MACE-MPA-0+D3(BJ) (machine-learned potential) gives GeTeO₄ (Cmmm, No. 65) a VRH shear modulus G of 59.82 GPa and a Hill-averaged Young's modulus of 161.1 GPa.
PET-MAD-S 1.6 (machine-learned potential) predicts that the strontium cadmium fluoride Sr₃CdF₈ (Pm-3m, No. 221) has a K_0 of 81 GPa.
PW91 predicts that a two-dimensional (2D) nanosheet of molybdenum telluride MoTe₂ (in-plane uniaxial ε = +1.5%, ⊥ shortest lattice translation) has an E_vac − E_CBM of 3.7 eV.
DFT-r2SCAN gives the hafnium titanium zirconium sulfide HfTiZr₂S₈ (C2/m, No. 12) a ρ of 4.074 g/cm³, a ⟨d_NN⟩ of 2.494 Å, an a-axis lattice constant of 12.37 Å, a lattice parameter b of 7.376 Å, a c of 7.159 Å and a conventional unit cell angle β of 123.9 °.
MACE-MPA-0 (machine-learned potential) gives the platinum cobalt boride PtCoB₂ (Pmn2₁, No. 31) (remark: without LO-TO splitting) an ω_max(Γ) of 650 cm⁻¹.
MACE-MPA-0 (machine-learned potential) gives PtCo2Pd5 (Pm) a K_0 of 178 GPa.
DFT-PBEsol predicts that the barium europium zirconium oxide BaEuZr₂O₆ (P4/mmm, No. 123) has a highest spin moment of any atom of 6.644 Bohr magnetons.
PET-OMat-S (machine-learned potential) predicts that Li₂Ca₂AsSb (P4mm, No. 99) has an atomic volume of 30 Å³ per atom.
r2SCAN+rVV10 predicts that the lanthanum tantalum oxide LaTaO₄ (P2/c, No. 13) (+0.5% [001] uniaxial strain) has an atomic volume of 14 Å³ per atom. Measurements on unstrained LaTaO4 (Cmc21) find a volume of 13.72 Å³/atom (diffraction).
DFT-HSE06 gives a two-dimensional (2D) nanosheet of hafnium titanium sulfide Hf₂TiS₆ a calculated min. direct gap of 1.428 eV.
DFT-PBEsol predicts that 3C-SiC (remark: doubtful: it includes the strain energy of another functional's geometry) has an E_form of -0.3 eV per atom. Experiment gives SiC (F-43m) a formation enthalpy of -65.3 kJ/mol (β, cubic, 298 K).
RPBE predicts that the titanium tin selenide TiSnSe₄ (Imma, No. 74) has a D(E) averaged from about 0.4 eV below to about 0.4 eV above E_F of 0.343 states/eV per atom.
DFT (LDA) gives Ga₅AlP₅As (Cm, No. 8) (ε_biax = -1% in the (001) plane) an atomic volume of 20 Å³ per atom.
WC predicts that the Pd-Au compound PdAu (Pm-3m, No. 221) has a D(E) averaged from about 0.2 eV below to about 0.2 eV above E_F of 0.636 states/eV per atom, an average electron speed at the Fermi level of 4.715 10⁵ m/s, a VRH shear modulus G of 41.88 GPa, a Hill-averaged Young's modulus of 116.8 GPa, an elastic constant C11 of 194.8 GPa and an elastic constant C12 of 177.4 GPa.
DFT-PBEsol gives Ba (Im-3m, No. 229) a D(E) averaged from about 0.2 eV below to about 0.2 eV above E_F of 1.213 states/eV per atom, an average electron speed at the Fermi level of 4.013 10⁵ m/s, a VRH shear modulus G of 6.41 GPa, a Hill-averaged Young's modulus of 15.63 GPa, an elastic constant C11 of 12.87 GPa and an elastic constant C12 of 7.47 GPa. In experiments on it, the shear modulus is 4.86 GPa (A2, 298 K), the Young's modulus is 12.65 GPa (polycrystal, 298 K), the C11 is 12.6 GPa (single crystal) and the C12 is 8 GPa (single crystal).
DFT (LDA) predicts that the nickel tin antimonide NiSn₈Sb (C222, No. 21) (remark: doubtful: it includes the strain energy of another functional's geometry) has an E_form of 0.0 eV per atom.
DFT-PBE gives Pb4SSe3 (Pmm2) (remark: doubtful: the gap is so narrow that the bands may be inverted) an electron band mass of 0.14 m_e.
MACE-MPA-0 (machine-learned potential) predicts that the Fe-Pt-Ni compound Fe₂PtNi₉ (P4/mmm, No. 123) has a VRH shear modulus G of 97.27 GPa, a Hill-averaged Young's modulus of 253.1 GPa, an elastic constant C11 of 293.0 GPa, an elastic constant C12 of 172.2 GPa, an elastic constant C13 of 168.5 GPa and an elastic constant C33 of 303.5 GPa.
rigid-ion Morse (force field) predicts that Ti₃GeO₈ (Cmmm, No. 65) (ε_biax = +2.4% in the (010) plane) has an E_strain of 19.18 meV per atom and a direction-averaged in-plane stress σ_ip (positive for tension) of 12.00 GPa.
DFT-r2SCAN predicts that LiPbI3 (Pm-3m) has a calculated band-gap energy of 1.7 eV.
PBE+U predicts that GdLaSiP₉ (P2₁/m, No. 11) has an atomic volume of 21 Å³ per atom.
AM05 predicts that hexagonal MnPtGa (P63/mmc) (remark: doubtful: it includes the strain energy of another functional's geometry) has an E_form of -0.4 eV per atom.
DFT-PBE predicts that ordered AlP₀.₅As₀.₅ (R3m, No. 160) has an elastic constant C13 of 37.32 GPa, an elastic constant C33 of 149.4 GPa, an elastic constant C44 of 38.28 GPa, a Poisson's ratio from the Hill-averaged bulk and shear moduli of 0.257, a H_V (empirical estimate) of 6.543 GPa and an aggregate compressional wave velocity V_P of 6.649 km/s.
PET-OMat-S (machine-learned potential) predicts that hexagonal Na₃Bi (P6₃/mmc, No. 194) (remark: without LO-TO splitting) has an ω_max(Γ) of 176 cm⁻¹.